First-principles data

BaCaAs2 [P-6m2, hexagonal], +1% uniaxial strain along [1-100] | DFT-HSE06 (remark: without LO-TO splitting) | top zone-centre optical mode 229 cm-1
NaLi2Zr3Rh3Sn3 [Imm2, orthorhombic] | DFT-PBEsol (remark: without LO-TO splitting) | top zone-centre optical mode 397 cm-1
Mo3Ni [Pm-3n, cubic] | DFT (LDA) (remark: without LO-TO splitting) | top zone-centre optical mode 314 cm-1
rhombohedral WS2, +3.6% shear strain between [11-20] and [1-100] | PET-OMat-S+D3(BJ) (machine-learned potential) (remark: without LO-TO splitting) | top zone-centre optical mode 425 cm-1 [measured: WS2 (P63/mmc): highest zone-centre phonon 438 cm⁻¹ (at 300 K, by infrared reflectance, on a pressed pellet)]
Ba3Zn2Sb4 [C2/m, monoclinic] | DFT-PBEsol (remark: without LO-TO splitting) | top zone-centre optical mode 176 cm-1
ZrTeS4 [P2/m, monoclinic] | DFT (LDA) (remark: without LO-TO splitting) | top zone-centre optical mode 319 cm-1
EuAgSeF [P4/nmm] | DFT-r2SCAN (remark: without LO-TO splitting) | top zone-centre optical mode 279 cm-1
AgZrPO5 [C2/c, monoclinic] | DFT-PBEsol (remark: without LO-TO splitting) | top zone-centre optical mode 1052 cm-1